Formula & Symmetry & System & Theory & Remark & Top optical phonon [cm⁻¹] & experimental value \\
\hline
orthorhombic Ge2SiC & Pmm2, orthorhombic & +2% uniaxial deformation along [010], cell otherwise fixed & PET-MAD-S 1.6 (machine-learned potential) & doubtful: it relaxed to a cell whose proportions differ from the given one's by over 8%; without LO-TO splitting & 649 & - \\
trigonal ordered Cd0.5Zn0.5O & P3m1, trigonal & -1% uniaxial deformation along [0001] & GGA-PBEsol & without LO-TO splitting & 549 & - \\
AgCl & P63mc & - & PET-MAD-S 1.6+D3(BJ) (machine-learned potential) & without LO-TO splitting & 213 & AgCl (Fm-3m): highest zone-centre phonon 119 cm⁻¹ (25 K, far-infrared reflection) \\
orthorhombic Al2B2N3P & Pmm2, orthorhombic & - & rev-vdW-DF2 & without LO-TO splitting & 1401 & - \\
L10 MnGa & P4/mmm, tetragonal & - & GGA-PBE & without LO-TO splitting & 262 & - \\
orthorhombic TlAlZr2O6 & Amm2, orthorhombic & - & SevenNet-0 (machine-learned potential) & without LO-TO splitting & 822 & - \\
tetradymite-type Sb2SeTe2 & R-3m, rhombohedral & -1.5% uniaxial deformation along [11-20] & PET-MAD-S 1.6+D3(BJ) (machine-learned potential) & without LO-TO splitting & 187 & unstrained Sb2SeTe2 (rhombohedral tetradymite-type, R-3m): highest zone-centre phonon 168 cm⁻¹ (300 K, polarised micro-Raman) \\
cubic CaTiO3 & Pm-3m, cubic & in the SrTiO3 lattice & MACE-MPA-0 (machine-learned potential) & without LO-TO splitting & 515 & - \\
delta′-NbN & P6_3/mmc, hexagonal & (0001) plane strained biaxially by +0.8% & MACE-MPA-0 (machine-learned potential) & without LO-TO splitting & 616 & - \\
wurtzite BN & - & (0001) plane strained biaxially by +1.5%, remaining dimensions unchanged & GGA-PBE & without LO-TO splitting & 1091 & unstrained BN (hexagonal, P63/mmc): highest zone-centre phonon 1370 cm⁻¹ (Lorentz oscillator parameters from literature infrared data) \\
tetragonal Ba4Zr3SnO12 & P4/mmm, tetragonal & (001) plane strained biaxially by +1% & rigid-ion Morse (force field) & without LO-TO splitting & 837 & - \\
rhombohedral IrCo2Ni & R-3m, rhombohedral & - & PET-OMat-S (machine-learned potential) & not the ground state; without LO-TO splitting & 263 & - \\
tetragonal LaAsO4 & I4_1/amd, tetragonal & - & DFT-LDA & without LO-TO splitting & 848 & - \\
zinc-blende CdO & - & (001) plane strained biaxially by -1.5% & PET-OMat-S (machine-learned potential) & without LO-TO splitting & 332 & unstrained CdO (rocksalt, Fm-3m): highest zone-centre phonon 262 cm⁻¹ (infrared measurements) \\
orthorhombic TlGaSeTe & Fmmm, orthorhombic & - & PET-OMAD-S (machine-learned potential) & without LO-TO splitting & 244 & - \\
CdZnSe2 & R3m & +3% biaxial strain in the (0001) plane & PET-OMAD-S+D3(BJ) (machine-learned potential) & without LO-TO splitting & 217 & - \\
tetragonal TlAlAs2 & P4/mmm, tetragonal & 1.5 GPa & GGA-PBEsol & without LO-TO splitting & 227 & - \\
t-Te & - & (0001) plane strained biaxially by +1.6% & rev-vdW-DF2 & without LO-TO splitting & 127 & unstrained Te (crystalline tellurium, P3121): highest zone-centre phonon 142 cm⁻¹ (Raman scattering) \\
tetragonal ZrTa2Fe & P4/mmm, tetragonal & - & SevenNet-l3i5 (machine-learned potential) & without LO-TO splitting & 157 & - \\
tetragonal Co2NiAg & I4/mmm, tetragonal & - & EAM (force field) & without LO-TO splitting & 259 & - \\
orthorhombic ThSe2 & Pnma, orthorhombic & - & GGA-PBEsol & without LO-TO splitting & 200 & - \\
YPtSb & F-43m & +2% biaxial strain in the (001) plane & GGA-PBE & without LO-TO splitting & 179 & - \\
cubic NdFeS3 & Pm-3m, cubic & - & PET-OMat-S (machine-learned potential) & without LO-TO splitting & 348 & - \\
KBiHf2O6 & C2/m & - & r2SCAN+D3(BJ) & without LO-TO splitting & 777 & - \\
CaY & Pm-3m & -3% uniaxial strain along [110] & GGA-PBE & without LO-TO splitting & 178 & - \\
trigonal AuScSe2 & P3m1, trigonal & - & GGA-PBEsol & without LO-TO splitting & 274 & - \\
zinc-blende ZnSe & F-43m & +1% uniaxial strain along [111] & GGA-PBEsol & without LO-TO splitting & 209 & unstrained ZnSe (zinc blende, F-43m): highest zone-centre phonon 205 cm⁻¹ (powder, 300 K, Raman scattering) \\
tetragonal BAlSb2 & P-4m2, tetragonal & +2.4% uniaxial deformation along [110] & MACE-MPA-0 (machine-learned potential) & without LO-TO splitting & 403 & - \\
tetragonal YSc4N5 & I4/m, tetragonal & (110) plane strained biaxially by +2%, remaining dimensions unchanged & GGA-PBEsol & without LO-TO splitting & 551 & - \\
tetragonal P2Pd & I4/mmm, tetragonal & - & PBE+D3(BJ) & without LO-TO splitting & 241 & - \\
wurtzite Si0.5Ge0.5 & P6_3mc, hexagonal & (11-20) plane strained biaxially by +2.4% & GGA-PBEsol & without LO-TO splitting & 397 & Si0.5Ge0.5 (diamond-type random alloy, Fd-3m): highest zone-centre phonon 490 cm⁻¹ (film, 300 K, Raman scattering) \\
HfSiC2 & R3m & +3.38% shear strain between [11-20] and [1-100] & DFT-LDA & without LO-TO splitting & 791 & - \\